Computed values

DFT (LDA) gives the Co3Ni2Si5 (110) surface [P4/mmm, tetragonal] (3.9 Å slab) (remark: doubtful: it includes the strain energy of another functional's geometry) a specific surface energy of 1.3 J m⁻².

vdW-DF2 predicts that the MgCdZn3Te5 (11-20) surface [R3m, rhombohedral] (6.6 Å slab) has an ionization potential of 5.6 eV.

DFT (r2SCAN) predicts that Y3InIr4O14 [R-3m] has a G_VRH of 93.68 GPa, a polycrystalline Young's modulus (Hill) of 245.8 GPa, a max. Γ phonon freq. (computed cell) of 725.2 1/cm, an E_mix (ref. Y2Ir2O7 and In2Ir2O7, both Fd-3m) of -4.863 meV/atom, an isotropic Poisson ratio (VRH) of 0.312 and a polycrystalline P-wave velocity of 6.234 km s⁻¹.

DFT (LDA) gives the (11-20) surface of FePt2 [P63/mmc] (8.6 Å film) (remark: doubtful) an electron spin polarization in an energy window around EF of -54.08 %.

DFT (r2SCAN) gives the (001) surface of V4Al5 [I4/mmm] (7.1 Å film) an electronic density of states near the Fermi level (within about 0.2 eV) of 0.696 states/eV per atom.

r2SCAN+SOC gives In2Al6SnSb7 [C2, monoclinic] (near configuration) (remark: doubtful: it includes the strain energy of another functional's geometry) a pair binding energy (negative = bound) of 0.052 eV.

HSE12 gives the Zn_Ti defect (3-fold site) in Ti8C5 [R-3m, rhombohedral] (1/16 substitution) an electronic density of states near the Fermi level (within about 0.4 eV) of 0.309 states/eV per atom.

DFT-PBEsol gives a (11-20) film of ZrTa2WC4 (about 8 Å thick, with V for the outermost Ta) an electronic density of states near the Fermi level (within about 0.2 eV) of 0.461 states/eV per atom.

DFT-PBEsol gives a neutral Mo vacancy in WMo2CrN4 [P-6m2] (32-atom cell) an electronic density of states near the Fermi level (within about 0.4 eV) of 0.508 states/eV per atom.

HSEsol predicts that the MnFe5Al6 (010) surface [Cmmm, orthorhombic] (6.1 Å slab) (remark: doubtful) has a vacuum work function of 4.7 eV.

EAM (force field) gives the Ta3Al2 (100) surface [P4/mbm, tetragonal] (10.4 Å slab) a specific surface energy of 1.1 J m⁻².

vdW-DF3-opt2 gives the MoPt3Pd3 (0001) surface [P6_3/m, hexagonal] (4.5 Å slab) a specific surface energy of 2.1 J m⁻².

DFT-PBEsol predicts that ThCl4 [I41/a] has a volume per atom of 26 Å³ per atom. Measurements on ThCl4 (I41/amd) find a volume of 26.88 Å³/atom (diffraction).

DFT (r2SCAN) predicts that the neutral Va_Rh defect in Rh (cell size N_atoms = 27) has a mean outward relaxation of the nearest neighbours around the defect of -0.033 angstrom and a greatest distance moved by any host atom of 0.033 angstrom.

hybrid DFT (HSE06) predicts that the Rh2CuAl (110) surface [Fm-3m, cubic] (10.4 Å slab) (remark: doubtful: it includes the strain energy of another functional's geometry) has a specific surface energy of 2.0 J m⁻².

DFT (r2SCAN) predicts that a sheet of GaAlSeS [P-3m1] (1 layer) (remark: doubtful) has an ionization potential of 5.8 eV.

vdW-DF3-opt2 gives the ScNi2B2C (100) surface [I4/mmm, tetragonal] (10.0 Å slab) (remark: doubtful: it includes the strain energy of another functional's geometry) a specific surface energy of 2.6 J m⁻².

DFT-PBEsol predicts that Nb2V3Mo2 [R-3m, rhombohedral] has a volume per atom of 15 Å³ per atom.

DFT-PBEsol predicts that BaMg3 [Fm-3m, cubic] has a volume per atom of 29 Å³ per atom.

HISS predicts that Au2CuIn2Sn [P-4m2, tetragonal] has an electronic density of states near the Fermi level (within about 0.4 eV) of 0.298 states/eV per atom.

DFT (r2SCAN) predicts that the (010) surface of Sr3SiCl2 [Immm] (13.2 Å film) has a theoretical minimum vertical band gap of 0.490 eV.

DFT (r2SCAN) gives the Sn_In defect in ZrPdIn2 [P4/mmm, tetragonal] (1/16 substitution) an electronic density of states near the Fermi level (within about 0.4 eV) of 0.401 states/eV per atom.

PET-OMat-S+D3(BJ) (machine-learned potential) predicts that the Sb_S defect (site 3 of 3) in Rb2Ag4S3 [C2/m, monoclinic] (1/12 substitution) has a substitution energy of 1.9 eV.

DFT-PBEsol gives the neutral Va_Co defect in Ta2Ru5Co [P4/mmm, tetragonal] (cell size N_atoms = 32) an electronic density of states near the Fermi level (within about 0.4 eV) of 1.133 states/eV per atom.